- Ba₂BiTaO₆ (Pmm2, #25), uniaxially strained by -2% along [010]: DFT (PBEsol) average volume per atom 17 A^3/atom
- InGa5P2Sb4 (P3m1): SG4 average volume per atom 26 A^3/atom
- TaPd₆Zn (P4/mmm, #123), under 9 GPa pressure: PET-OMat-S (machine-learned potential) average volume per atom 15 A^3/atom
- BaInAlF₆ (P312, #149): DFT (PBEsol) average volume per atom 19 A^3/atom
- BaCa₃Ge₄O₁₂ (Pm, #6), (100) in-plane biaxial strain of -2.4%: DFT (PBEsol) average volume per atom 10 A^3/atom
- LuCu₅ (F4̄3m, #216): LDA+SOC average volume per atom 13 A^3/atom
- Tl₂MnSiSe₄ (I4̄2m, #121): hybrid DFT (HSE06) average volume per atom 27 A^3/atom
- Lu2Cr2C3 (C2/m), -0.8% biaxial strain in the (100) plane: DFT (r2SCAN) average volume per atom 13 A^3/atom
- Ti₂Cr₆C₄AsP₃ (Cm, #8): DFT (r2SCAN) (remark: doubtful) average volume per atom 12 A^3/atom
- BaZn₂As₂ (P3̄m1, #164): revTPSS average volume per atom 24 A^3/atom [experimental value: BaZn2As2 (Pnma): volume = 23.19 Å³/atom (diffraction)]
- La₃RuGa₂Zn₃ (P6̄2m, #189): DFT (r2SCAN) average volume per atom 22 A^3/atom
- GaAs₅ (Cc, #9), under 6 GPa pressure: rev-vdW-DF2 average volume per atom 19 A^3/atom
- Sc₂Zn₅Pb (Amm2, #38): DFT (r2SCAN) average volume per atom 18 A^3/atom
- FeIr₄In₃ (P4/mmm, #123), (001) in-plane biaxial strain of -1.2%: DFT (PBEsol) average volume per atom 16 A^3/atom
- Cd2Zn5S7 (R3m): DFT (r2SCAN) average volume per atom 21 A^3/atom
- Hf₃Mn₅Zn₂ (Amm2, #38): DFT (PBEsol) (remark: doubtful) average volume per atom 14 A^3/atom
- HfGa2F8 (C2/m): DFT (PBEsol) average volume per atom 14 A^3/atom
- MgVBr₆ (R3̄, #148), (0001) in-plane biaxial strain of -1.5%: MACE-MPA-0 (machine-learned potential) average volume per atom 27 A^3/atom
- Zn₅Ir₆Al (Immm, #71), uniaxially strained by +2% along [100]: SevenNet-0 (machine-learned potential) average volume per atom 14 A^3/atom
- MgSc₂TiO (P4/mmm, #123): MACE-MPA-0 (machine-learned potential) average volume per atom 17 A^3/atom
- Ir₅GaAl₄ (P4/mmm, #123): DFT (r2SCAN) average volume per atom 13 A^3/atom
- CaAg₂SnSSe₃ (P1, #1): MACE-MPA-0 (machine-learned potential) average volume per atom 27 A^3/atom
- Bi2S3 (P31c): DFT (r2SCAN) average volume per atom 27 A^3/atom [experimental value: Bi2S3 (Pnma): volume = 25.11 Å³/atom (diffraction)]
- Ba₂SnO₄ (Fddd, #70): DFT (r2SCAN) average volume per atom 20 A^3/atom [experimental value: Ba2SnO4 (I4/mmm): volume = 16.17 Å³/atom (diffraction)]